Simulation summary

When Hg4SSe2Te (#8) is calculated with DFT-PBEsol, the density ρ is 8.104 g/cm^3, the average nearest-neighbor distance is 2.514 Å, the a is 16.02 Å, the b lattice parameter is 4.249 Å, the unit-cell edge length c is 7.580 Å and the lattice angle β of the conventional cell is 117.2 °.

When Ga2MgS2Se2 (#5) (biaxial ε∥ = +2.25%, (001) plane) is calculated with DFT-PBEsol, the distance from Ga to its farthest first-shell neighbor is 2.420 Å and the εzz (z normal to the (001) plane) is -1.562 %.

When MoW2VS8 (#156) is calculated with DFT-PBE (remark: doubtful: it includes the strain energy of another functional's geometry), the ΔHf is -0.9 eV/atom.

When SiGe (#24) is calculated with DFT-PBEsol, the lowest Γ-point phonon frequency excluding acoustic modes (imaginary reported as negative) is 93.88 cm-1.

We ran PET-MAD-S 1.6+D3(BJ) (machine-learned potential) on D019 GaTi3 (#194) and found that its atomic volume is 16 Å3/atom. Experiment gives it a volume of 16.54 Å³/atom (diffraction).

When MoWGeSi3 (#99) (biaxial ε∥ = +3.6%, (001) plane) is calculated with DFT (LDA), the DOS within ~0.4 eV of EF is 0.134 states/eV per atom, the E_strain is 50.70 meV per atom and the average in-plane normal stress (+ tensile, − compressive) is 15.64 GPa.

We ran GW (G0W0 from PBE) on zinc-blende AlP (F-43m) (-4.5% uniaxial strain along [110]) and found that its computed bandgap is 1.9 eV. When unstrained AlP (zincblende, F-43m) is measured, the band gap is 2.41 eV (298 K, indirect).

We ran HSE06+SOC on AuSbO2 (#99) (remark: doubtful: the step to a band edge, which was taken from another method's bands, may not hold here) and found that its computed lowest direct band-gap energy E_dir is 1.169 eV.